Formula, Symmetry, Case, Functional, Remark, Result, lab value
Tl3AsSe3, "R3m, #160", geometry optimized at the r²SCAN+rVV10 level, QSGW, -, theoretical direct band gap 1.60 eV, band gap = 1.3 eV
Ge, -, -, vdW-DF2, -, theoretical band gap Eg 0.00 eV, -
carobbiite (KF), -, -, r2SCAN-L, -, theoretical band gap Eg 6.40 eV, optical gap = 9.8 eV (lowest absorption peak)
Y2Mo4O15, "P2_1/c, #14", -, HSE06 hybrid DFT, -, formation energy from the elements -2.45 eV per atom, -
rock-salt SrTe, Fm-3m, -, OFR2, -, theoretical direct band gap 2.64 eV, smallest direct gap = 3.6 eV (optical spectroscopy)
Ru, -, -, vdW-DF-cx, -, bulk elastic modulus 344 GPa, bulk modulus = 320.8 GPa (hcp)
CaZn2P2, "P-3m1, #164", -, HSE06+D3, -, cell parameter a 3.974 angstrom; c-axis lattice parameter 6.680 angstrom, "a = 4.038, c = 6.836 Å (trigonal P-3m1 Zintl phase, powder X-ray diffraction refinement)"
LaPt, "Cmcm, #63", -, rVV10, -, cell parameter a 4.024 angstrom; cell length b 11.309 angstrom; c-axis lattice parameter 4.631 angstrom, "a = 3.974, b = 11.037, c = 4.558 Å (on the paper's own axes)"
ottemannite Sn2S3, Pnma, -, HSEsol, -, theoretical direct band gap 1.27 eV, -
Mg2Cu, "Fddd, #70", -, HSE06+D3, -, V/N 16.9 Å^3/atom, volume = 18.22 Å³/atom (diffraction)
alpha-CsCl, "Pm-3m, #221", geometry optimized at the r²SCAN+rVV10 level, AFQMC, "in a supercell of 4 atoms, carried to the infinite crystal by the RPA", V/N 33.8 Å^3/atom, volume = 35.04 Å³/atom (diffraction)
6H-perovskite Ba3ZnSb2O9, -, -, r2SCANh, -, theoretical direct band gap 4.09 eV, -
α-Bi2O3, -, -, AM05, -, cell parameter a 5.858 angstrom; cell length b 8.211 angstrom; c-axis lattice parameter 7.468 angstrom; angle β between lattice vectors a and c 112.52 °, "a = 5.849, b = 8.166, c = 7.51 Å (monoclinic alpha, P21/c setting, on the paper's own axes)"
orthorhombic PbHfO3, "Pbam, #55", -, HSEsol, -, cell parameter a 5.822 angstrom; cell length b 11.653 angstrom; c-axis lattice parameter 8.120 angstrom, "a = 5.84, b = 11.706, c = 8.175 Å (powder neutron diffraction, on the paper's own axes)"
Tl4CdI6, P4/mnc, -, "r2SCAN, corrected for spin-orbit coupling", -, theoretical direct band gap 2.10 eV, band gap = 2.8 eV
In4Te3, "Pnnm, #58", -, PBE+D3, -, formation energy from the elements -0.25 eV per atom, "formation enthalpy = -235.5 kJ/mol (powder, 298.15 K, bomb calorimetry of the reaction with Te to InTe)"
Rh, -, -, DFT-LDA, -, longitudinal wave velocity vl 6.59 km s⁻¹; speed of sound (shear) 3.75 km s⁻¹; θ_Debye 522 K, "longitudinal speed of sound = 6190 m/s (fcc, 293 K), transverse speed of sound = 3.64 km/s (polycrystal), Debye temperature = 480 K (compiled low-temperature limit)"
CsErZnSe3, "Cmcm, #63", -, BLYP, -, formation energy from the elements -1.47 eV per atom, -
KEuPSe4, "P2_1/m, #11", -, B3LYP, -, m_spin(Eu) 6.93 μ_B, -
NaBH4, "P4_2/nmc, #137", -, PBE+D3, -, V/N 8.6 Å^3/atom, -
neighborite (NaMgF3), -, -, r2SCAN+rVV10, -, effective isotropic shear modulus μ 47.7 GPa; isotropic Young's modulus 120 GPa; isotropic Poisson ratio ν 0.253; C11 154 GPa; C12 46.1 GPa; C13 58.5 GPa, "shear modulus = 46.7 GPa (perovskite, 298 K, Voigt-Reuss-Hill average)"
monoclinic Cu2GeS3, -, -, optB88-vdW, -, theoretical band gap Eg 0.09 eV, band gap = 1.59 eV (exciton photoluminescence)
α-BeSO4, -, -, HSE06 hybrid DFT, -, theoretical band gap Eg 9.10 eV, -
orthorhombic bixbyite Mn2O3, -, -, r2SCAN0, in its own antiferromagnetic order, magnetization M 0.00 μB per atom, -